Simulation summary

When HgPbSe2 in P4mm (at 2 GPa) is calculated with rVV10, the average volume per atom is 27 A^3/atom.

When trigonal NbWS<sub>3</sub>Te in P3m1, No. 156 is calculated with PBE+D3(BJ), the average volume per atom is 19 A^3/atom.

When monoclinic NbSn<sub>2</sub>Se<sub>6</sub> in C2/m, No. 12 is calculated with DFT (LDA), the average volume per atom is 24 A^3/atom.

When rock-salt ScS in Fm-3m, No. 225 is calculated with PET-MAD-S 1.6 (machine-learned potential), the average volume per atom is 18 A^3/atom. Experimentally, it has a volume of 17.23 Å³/atom (diffraction).

We ran PET-MAD-S 1.6 (machine-learned potential) on In5AlSb6 in P-4m2 and found that its average volume per atom is 34 A^3/atom.

When rhombohedral Si<sub>2</sub>CGe in R3m, No. 160 (+1% uniaxial strain along [0001]) is calculated with DFT-PBE, the average volume per atom is 15 A^3/atom.

We ran PET-MAD-S 1.6+D3(BJ) (machine-learned potential) on monoclinic GaTaAs<sub>2</sub>Br<sub>2</sub> in Pm, No. 6 (at 0.5 GPa) and found that its average volume per atom is 23 A^3/atom.

When α-Si<sub>3</sub>N<sub>4</sub> in P31c, No. 159 (-1% biaxial strain in the (0001) plane) is calculated with DFT-PBE, the average volume per atom is 11 A^3/atom. As measured, unstrained Si3N4 (P31c) has a volume of 10.49 Å³/atom (diffraction).

When orthorhombic Pb<sub>3</sub>ZrTi<sub>2</sub>O<sub>9</sub> in Cmmm, No. 65 (at 3 GPa) is calculated with DFT-PBEsol, the average volume per atom is 13 A^3/atom.

We ran PET-MAD-S 1.6 (machine-learned potential) on Cd5S4Se in Imm2 (-1.2% uniaxial strain along [001]) and found that its average volume per atom is 26 A^3/atom.

When monoclinic Mg<sub>2</sub>SnGeO<sub>6</sub> in Cm, No. 8 is calculated with DFT-PBEsol, the average volume per atom is 12 A^3/atom.

When trigonal LaAlO<sub>3</sub> in P3m1, No. 156 is calculated with SevenNet-0 (machine-learned potential), the average volume per atom is 14 A^3/atom. As measured, LaAlO3 (Pm-3m) has a volume of 11.08 Å³/atom (diffraction).

When trigonal MgZn<sub>2</sub>S<sub>3</sub> in P3m1, No. 156 (+3% biaxial strain in the (0001) plane) is calculated with DFT (LDA), the average volume per atom is 20 A^3/atom.

We ran DFT-PBEsol on orthorhombic CdZn<sub>9</sub> in Amm2, No. 38 (at 2.5 GPa) and found that its average volume per atom is 14 A^3/atom.

We ran MACE-MPA-0 (machine-learned potential) on cubic CuAl in Pm-3m, No. 221 and found that its average volume per atom is 13 A^3/atom. As measured, CuAl (C2/m) has a volume of 14.03 Å³/atom (diffraction).

We ran DFT-PBE on infinite-layer CaCuO<sub>2</sub> and found that its average volume per atom is 12 A^3/atom.

We ran optB88-vdW on orthorhombic LiTaO<sub>3</sub> in Cmcm, No. 63 (-3% biaxial strain in the (100) plane) and found that its average volume per atom is 14 A^3/atom. Measurements on unstrained LiTaO3 (R3c) find a volume of 10.57 Å³/atom (293 K, diffraction).

When tetragonal Cu in I4/mmm, No. 139 is calculated with DFT-PBEsol, the average volume per atom is 11 A^3/atom. In the lab, Cu (Fm-3m) shows a volume of 11.49 Å³/atom (180 K, diffraction).

We ran Stillinger-Weber (force field) on wurtzite CdS in P6<sub>3</sub>mc, No. 186 (+2% biaxial strain in the (10-10) plane) and found that its average volume per atom is 26 A^3/atom. In experiments on unstrained CdS (P63mc), the volume is 25.12 Å³/atom (diffraction).

When hexagonal Zr<sub>9</sub>Cr<sub>3</sub>ReC in P6<sub>3</sub>/mmc, No. 194 is calculated with DFT-PBE, the average volume per atom is 18 A^3/atom.

When La3AlP in Pm-3m is calculated with DFT-PBEsol, the average volume per atom is 33 A^3/atom.

When rhombohedral GaAlSb<sub>2</sub> in R3m, No. 160 is calculated with DFT-PBE, the average volume per atom is 30 A^3/atom.

We ran PBE+D3 on rhombohedral BiAuH<sub>2</sub>F<sub>2</sub> in R3m, No. 160 and found that its average volume per atom is 15 A^3/atom.

We ran DFT-PBEsol on tetragonal W in I4/mmm, No. 139 and found that its average volume per atom is 16 A^3/atom. Experiment gives W (Im-3m) a volume of 15.85 Å³/atom (diffraction).